First-principles data

CsCl-type ruthenium monosilicide, shear strain of +1.12% between the [110] and [001] directions by TM -> calculated energy gap 0.00 eV; vs measured: unstrained RuSi (P213): band gap 0.31 eV (activated resistivity)
In2GaAl2N5 (I-4m2) by r²SCAN -> cell volume per atom 12.5 Å^3/atom
KTlInTaSe4 (I222) by N12 -> me* 1.10 mₑ
Al₂As₃B₅P₄ (R3m) by PET-OMAD-S (machine-learned potential) (remark: without LO-TO splitting) -> maximum zone-center phonon frequency (no LO-TO splitting) 764 cm-1
CaIn₂Pt₄Y (P6̄m2) by HSE06 -> formation energy per atom -0.99 eV/atom
Cu₂MgSeSiTe₃ (Cm) by r²SCAN -> calculated energy gap 1.03 eV
N₄Ru₃W (Cmm2) by PET-OMat-S (machine-learned potential) (remark: without LO-TO splitting) -> maximum zone-center phonon frequency (no LO-TO splitting) 658 cm-1
Al₃AsBi₃In (Amm2), keeping the InAl₃AsSb₃ lattice by HSE06 -> calculated Eg (direct) 0.327 eV